Calculated properties

ordered ZnSe₀.₈Te₀.₂ (I4̄m2, tetragonal), biaxially strained by +1% in the (100) plane
functional: r2SCAN
volume per atom: 24 Å^3/atom

ZnO (I4cm, tetragonal), biaxially strained by -4.5% in the (110) plane
functional: r2SCAN
volume per atom: 13 Å^3/atom
experimental value: unstrained ZnO (P63mc): volume = 11.80 Å³/atom (diffraction)

NaNbO2 (R3m)
functional: r2SCAN
volume per atom: 11 Å^3/atom
experimental value: NaNbO2 (P63/mmc): volume = 11.01 Å³/atom (diffraction)

ordered Mg₀.₂₅Hg₀.₇₅S (P4̄3m, cubic)
functional: PET-OMAD-S (machine-learned potential)
volume per atom: 25 Å^3/atom